First-principles data

With PBEsol0, we obtain for Fe7Sn7F34 (C2/m) (remark: not the ground state) a calculated energy gap of 2.09 eV.

Calculations on C15H10O2 (P-1) (under 1 GPa pressure) with LDA yield a volume of 8.2 A^3/atom. Measurements on C15H10O2 (P-1) at ambient pressure find a volume of 9.78 Å³/atom (296 K, diffraction).

With PBEsol, we obtain for CoRh3As4S4 (R3) a hole effective mass mh* harmonically averaged over directions of 0.442 m0.

Calculations on CdTiSeO6 (P-31c) (on the lattice of CdTiTeO6) with r2SCAN yield a hole effective mass mh* harmonically averaged over directions of 1.841 m0.

Calculations on As2SbTe3 (P-3m1) with MS0 (remark: doubtful: it includes the strain energy of another functional's geometry) yield a formation enthalpy of 0.01 eV per atom.

Calculations on Ag2B2S2TeSe (C2) with r2SCAN+SOC yield a formation enthalpy of -0.16 eV per atom.

Calculations on Sb2Se2Te (R-3m) (uniaxial strain ∥ [0001]: -1%) with HSE06+D3 yield a mean transverse normal strain of 0.153 %.

Calculations on Mg2Pb2P3As (C2) with r2SCAN yield a bulk modulus B of 52 GPa.

With evGW0@r2SCAN, we obtain for Mg5SSe4 (Immm) a calculated energy gap of 3.40 eV.

Calculations on SnPb5SeTe5 (Cm) with r2SCAN (remark: doubtful) yield an electron effective mass of 0.15 m0.

With HSE06+D3(BJ), we obtain for C4H5N3O5 (P-1) (remark: doubtful) a hole effective mass mh* harmonically averaged over directions of 3.844 m0.

Calculations on Sc4Co3 (R-3m) (fixed Sc4Ir3 cell) with r2SCAN yield a mean distance to the closest neighbouring atom of 2.683 angstrom and a mean Co-site bond distance (CN = 8) of 2.761 angstrom.

With r2SCAN, we obtain for MgRh6Ni (C2/m) a magnetic moment of 0.22 Bohr magnetons per atom.

With MS0, we obtain for PbMgSnS3 (P3m1) a formation enthalpy of -0.74 eV per atom.

Calculations on VSnS2Se2 (C2/m) with r2SCAN+rVV10 yield a magnetic moment of 0.18 Bohr magnetons per atom.

With PBEsol, we obtain for CuAg6 (R-3m) (under 10 GPa pressure) an electronic density of states near the Fermi level (within about 0.2 eV) of 0.272 states/eV per atom.

With HSE06, we obtain for La4O3 (I4/mmm) an electronic density of states near the Fermi level (within about 0.2 eV) of 0.495 states/eV per atom.

With LDA, we obtain for hexagonal Ni3Sn an electronic density of states near the Fermi level (within about 0.2 eV) of 0.617 states/eV per atom.

Calculations on ZrPdHg2 (P4/mmm) with HSE06 (remark: doubtful) yield an avg. Fermi velocity vF of 6.098 10⁵ m/s.

Calculations on WMoC (Pca21) (uniaxial strain ∥ [001]: -0.8%) with r2SCAN yield a longest C–neighbour distance in the first coordination sphere of 2.131 angstrom and a mean transverse normal strain of 0.240 %.

With PBEsol, we obtain for Pd3Co2In2 (C2/m) (-3% biaxial strain in the (100) plane) a magnetic moment of 0.43 Bohr magnetons per atom.

Calculations on Y3ZrRh4 (P4/mmm) (-1% biaxial strain in the (001) plane) with PET-OMAD-S (machine-learned potential) yield a strain energy per atom of 1.764 meV/atom and a ⟨σ∥⟩ (tension positive) of -1.524 GPa.

Calculations on Ba3Ga2Ge2 (Immm) with AM05 (remark: doubtful: it includes the strain energy of another functional's geometry) yield a formation enthalpy of -0.57 eV per atom.

With rVV10, we obtain for RbPaF6 (Cmme) (under 2.5 GPa pressure) (remark: doubtful: two programs disagree under rVV10) a hole effective mass mh* harmonically averaged over directions of 5.295 m0.